Simulation summary

At the r2SCAN+rVV10 level, Cs2CoFeS4 in Imm2, orthorhombic shows a formation energy of -0.98 eV/atom. In the lab, In2Se3 (R3m) shows a formation enthalpy of -275.8 kJ/mol (recommended value from an assessment of experiments). According to r2SCAN+rVV10, In2Se3 in R3m, rhombohedral has a formation energy of -0.68 eV/atom. According to r²SCAN, G-phase Nb6Co16Ge7 has a mass density of 9.09 g/cm3, a decomposition energy (negative if stable) of 111 meV atom⁻¹, a cohesive energy of 5.09 eV/atom and a DOS(EF) of 0.44 per eV per atom. According to r²SCAN, CoWN2 in P63/mmc, hexagonal has a highest magnetic moment on any atom of 2.27 μB, a saturation magnetization of 0.00 T, a modulus of the electron spin polarization P(EF) of 0.0 % and an E(lowest non-FM order) − E(FM) of -71 meV per magnetic atom. According to r²SCAN, Li2TmMg6 in P-31m, trigonal (remark: 4f levels left out) has a calculated band gap of 0.00 eV. At the r2SCAN+U level, Pb2VTcO6 in Cc, monoclinic shows a net magnetization of 0.30 μB per atom. According to r2SCAN+U+rVV10, ScMoIBr5 in Pmma, orthorhombic has a net magnetization of 0.00 μB per atom. Experimentally, TlSbTe2 (R-3m) has a volume of 32.93 Å³/atom (diffraction). At the r2SCAN+rVV10 level, TlSbTe2 in C2/c, monoclinic shows an atomic volume of 35.1 A^3/atom. According to r²SCAN, Ti9Os3Rh4 in Pm-3m, cubic has a formation energy of -0.75 eV/atom. At the the Bethe-Salpeter equation (on r2SCAN's bands) level, KAlSi3O8 in Cm shows a Bethe-Salpeter binding energy Eb of the first singlet exciton of 1.141 eV, a first bright exciton energy above S1 of 410 meV, a splitting between the lowest singlet and the first non-dark singlet of 34 meV, a total oscillator strength of the lowest bright exciton of 0.12 per nm³, an oscillator strength f of the lowest-energy bright exciton, maximized over light polarization of 0.4 per nm³ and a ΔEST of 115.0 meV. According to r²SCAN, Na2NiAs2 in Cmcm has an atomic volume of 22.1 A^3/atom. In the lab, CoCr2O4 (Fd-3m) shows a bulk modulus of 209 GPa (powder, synchrotron XRD in diamond anvil cell). According to r2SCAN+U, spinel CoCr2O4 in Fd-3m has a bulk modulus K of 198 GPa. As measured, VOBr (Pmmn) has a density of 4.53 g/cm³ (X-ray density). According to r2SCAN+rVV10, VOBr in Pmmn has a mass density of 4.54 g/cm3, a decomposition energy (negative if stable) of 16 meV atom⁻¹ and a cohesive energy of 5.09 eV/atom. At the a learned potential, harmonic, on a structure that the potential relaxed and DFT didn't level, Tl2Cd3(CN2)4 in C2/m, monoclinic shows a lowest zone-center optical phonon frequency (MLIP, imaginary shown as negative) of 27 1/cm, a highest Γ-point phonon frequency without LO-TO splitting (machine-learning potential) of 1993 1/cm, a minimum phonon frequency over cell-doubling q-points with a machine-learned interatomic potential (negative values denote imaginary frequencies) of 10 1/cm, a wavenumber of the largest imaginary mode from a machine-learned force field (written as negative, 0 if absent) of 0 1/cm, a phonon ω_max (MLIP) of 2185 1/cm and an average phonon frequency from a machine-learning interatomic potential of 482 1/cm. According to r²SCAN, AuSiP in R3m, rhombohedral has an atomic volume of 20.3 A^3/atom. According to GGA-PBE, KY2AsTe2 in P-3m1 has a mass density of 4.78 g/cm3, a decomposition energy (negative if stable) of 32 meV atom⁻¹ and a cohesive energy of 4.28 eV/atom. Experiment gives H6Si2O (P212121) a volume of 13.08 Å³/atom (diffraction). According to GGA-PBE, H6Si2O in I41md, tetragonal has an atomic volume of 20.2 A^3/atom. At the r²SCAN level, Rh2IrO6 in P21/c, monoclinic shows a mass density of 8.72 g/cm3, a decomposition energy (negative if stable) of 11 meV atom⁻¹, a cohesive energy of 4.86 eV/atom and a DOS(EF) of 0.48 per eV per atom. At the GGA-PBE level, MnRu in P63/mmc, hexagonal shows an atomic volume of 13.0 A^3/atom. At the r2SCAN+U level, RbCr2F6 in P212121, orthorhombic shows a formation energy of -2.93 eV/atom. At the r²SCAN level, NbFeCo4Al2 in P4/mmm, tetragonal shows a highest magnetic moment on any atom of 3.08 μB, a saturation magnetization of 0.00 T, a modulus of the electron spin polarization P(EF) of 0.0 % and an E(lowest non-FM order) − E(FM) of -7 meV per magnetic atom. At the r²SCAN level, YCuAl2 in Cmcm, orthorhombic shows a mass density of 4.74 g/cm3, a cohesive energy of 4.29 eV/atom and a DOS(EF) of 0.34 per eV per atom. Experiment gives K2ReBr6 (Fm-3m) a density of 4.4 g/cm³ (J1_1 type, X-ray density). According to r2SCAN+rVV10, antifluorite K2ReBr6 in Fm-3m has a mass density of 4.51 g/cm3, a decomposition energy (negative if stable) of -69 meV atom⁻¹ and a cohesive energy of 3.26 eV/atom. At the vdW-DF3-opt2 level, LiDyS2 in R-3m, rhombohedral shows a mass density of 4.85 g/cm3. At the r2SCAN+U level, MnCrGeO6 in P42nm, tetragonal shows a G of 126 GPa and a Young's modulus (Y) of 325 GPa. When Rb2TeBr6 (Fm-3m) is measured, the optical gap is 2.0 eV (300 K, diffuse reflectance). According to HSE, vacancy-ordered double perovskite Rb2TeBr6 in Fm-3m has a calculated band gap of 2.54 eV. At the r²SCAN level, BaSr(CO3)2 in R-3c shows a formation energy of -2.40 eV/atom. At the GGA-PBE level, SrB2O2F4 in P21/c, monoclinic shows a mass density of 3.08 g/cm3 and a cohesive energy of 5.85 eV/atom. According to r²SCAN, AcIr2 in Fd-3m, cubic has a net magnetization of 0.00 μB per atom. According to r2SCAN+rVV10, CuNbCl6 in R3 has a formation energy of -1.34 eV/atom. Experiment gives Cs2ZrCl6 (Fm-3m) an optical gap of 4.77 eV (nanostructure, UV-visible absorption onset). According to HSEsol, Cs2ZrCl6 in Fm-3m, cubic has a calculated band gap of 5.00 eV. According to r²SCAN, Li5Mn3O8 in P1, triclinic has a highest magnetic moment on any atom of 3.12 μB, a saturation magnetization of 0.00 T and an E(lowest non-FM order) − E(FM) of -6 meV per magnetic atom.